ZrIr6Al [P4/mmm] by r²SCAN+SOC => average volume per atom 14.8 Å^3/atom
Ag3AsSe3 [R3c], under biaxial strain of +0.75% in the (0001) plane by r2SCAN meta-GGA => length of lattice vector a 11.46 Å, c lattice constant 8.858 Å, ρ 6.290 g cm⁻³, mean nearest-neighbor separation 2.490 Å, distance from silver to the closest atom in its first coordination shell 2.563 Å, maximum distance from Ag to its first-shell neighbors 2.840 Å [experiment: unstrained Ag3AsSe3 (R3c): a = 11.299, c = 8.759 Å (diffraction)]
Na6CrFeSi2C2O14 [Pm], applied [010]–[100] shear of +1.5% by DFT (PBEsol) (remark: not the ground state) => calculated energy gap 0.18 eV
Ta2IrO6 [P-3m1] by DFT (PBEsol) => C33 377.4 GPa, C44 84.47 GPa, νH 0.354, aggregate compressional wave velocity VP 5.775 km/s, vt (polycrystal) 2.742 km/s, elastic-constant Debye temperature TD 422.4 K
C36H22Br3N10 [P-1], pressurized to 0.5 GPa by r²SCAN+D3(BJ) => minimum optical phonon frequency ω_min at the Γ point (imaginary modes negative) -190.4 cm^-1
CsPO2 [P3121] by r2SCAN meta-GGA => elastic-constant Debye temperature TD 186.6 K
AgCu5P [P4/mmm], under biaxial strain of +2.4% in the (100) plane by LAK => density of states within about 0.2 eV of the Fermi energy 0.326 states/eV per atom
NbRu4Al3 [Cmmm] by r2SCAN meta-GGA => average volume per atom 13.9 Å^3/atom
Ge2SiN4 [I-42d], +1% uniaxial strain along [001] by evGW0@PBEsol => calculated direct gap Eg,dir 4.633 eV, median optical transition energy 10.90 eV
Ti2NbMoS8 [Pmm2] by r²SCAN+rVV10 => length of lattice vector a 3.300 Å, lattice parameter b 12.15 Å, c lattice constant 5.719 Å, ρ 3.918 g cm⁻³, mean nearest-neighbor separation 2.428 Å, distance from sulfur to the closest atom in its first coordination shell 2.420 Å
InGa3Al3Sb7 [R3m] by r2SCAN meta-GGA => enthalpy of formation -0.23 eV/atom
Mn3Pt [Pm-3n] by TM (remark: doubtful) => enthalpy of formation 0.05 eV/atom
SrMgSi [Pnma], under uniaxial strain of -1% in the [100] direction by HSE06 hybrid DFT => calculated direct gap Eg,dir 0.357 eV, strain energy per atom 0.823 meV/atom, uniaxial stress σ (positive in tension) -1.011 GPa
Cd6SSeTe4 [P3m1] by r2SCAN meta-GGA => average electron effective mass 0.10 m0
AgSc3As2Te2 [P-4m2] by r2SCAN meta-GGA => average volume per atom 28.8 Å^3/atom
Sc2YAlN4 [Cm] by DFT (PBEsol) (remark: doubtful) => static k value 45.6
Ga2Al10AsP7Sb4 [Cm] by r2SCAN meta-GGA => average volume per atom 23.5 Å^3/atom
211 MAX phase Ti2AlC, +4.5% (10-10) biaxial strain, out-of-plane dimension fixed by AM05 => density of states within about 0.2 eV of the Fermi energy 0.364 states/eV per atom
TiNbAl6 [Cmme], pressurized to 2 GPa by r2SCAN meta-GGA => reflectance at 589 nm 52.01 %, real refractive index (589 nm) 4.518, absorption index k at 589 nm 2.685, real refractive index (193 nm) 1.308, absorption index k at 193 nm 3.288
Mn2Ir4InAl [P4/mmm] by DFT (PBEsol) => minimum optical phonon frequency ω_min at the Γ point (imaginary modes negative) 85.42 cm^-1
Sn2TiPbO6 [P4mm] by RS-DDH => calculated direct gap Eg,dir 3.307 eV
HfSn3S6Se2 [P3m1], under biaxial strain of -3% in the (10-10) plane by HSE06+D3 => c lattice constant 23.99 Å, ρ 5.335 g cm⁻³, mean nearest-neighbor separation 2.560 Å, distance from hafnium to the closest atom in its first coordination shell 2.526 Å, maximum distance from Hf to its first-shell neighbors 2.556 Å, out-of-plane strain ε⊥ for the (10-10) orientation 0.878 %
CuV2Se4 [C2/m] by HSE06 hybrid DFT => calculated energy gap 0.00 eV
Pt3ZnPbSb [Cm] by SevenNet-l3i5 (machine-learned potential) => enthalpy of formation -0.35 eV/atom
MnSbS2Br [C2/m], under biaxial strain of -1% in the (001) plane by r2SCAN meta-GGA => magnetic moment 1.00 Bohr magnetons per atom
iron(II) sulfide [P63/mmc] by PBEsol+DMFT => maximum PM-phase persistent d-shell moment 0.493 Bohr magnetons, maximum instantaneous local moment of a d shell 1.731 Bohr magnetons, quasiparticle mass enhancement 1/Z 1.638
Co7Pt [Fmm2] by DFT (PBEsol) => magnetic moment 1.46 Bohr magnetons per atom
Y4Li2InGa [R-3m] by MS0 => enthalpy of formation -0.38 eV/atom
NiCu6 [R-3m] by SCAN+rVV10 => calculated energy gap 0.00 eV
CuGa2Te4 [I-42m], initial space group I-42m by DFT (PBEsol) => density of states within about 0.2 eV of the Fermi energy 0.468 states/eV per atom, isotropic shear modulus μ (Hill approximation) 16.23 GPa, Young's modulus E in the Hill approximation 42.50 GPa, C11 53.14 GPa, C12 33.23 GPa, C13 27.88 GPa
GdRh5Ga [R-3] by PBE+U => magnetic moment 1.01 Bohr magnetons per atom
InGa3N3As [R3m] by r2SCAN meta-GGA => enthalpy of formation -0.36 eV/atom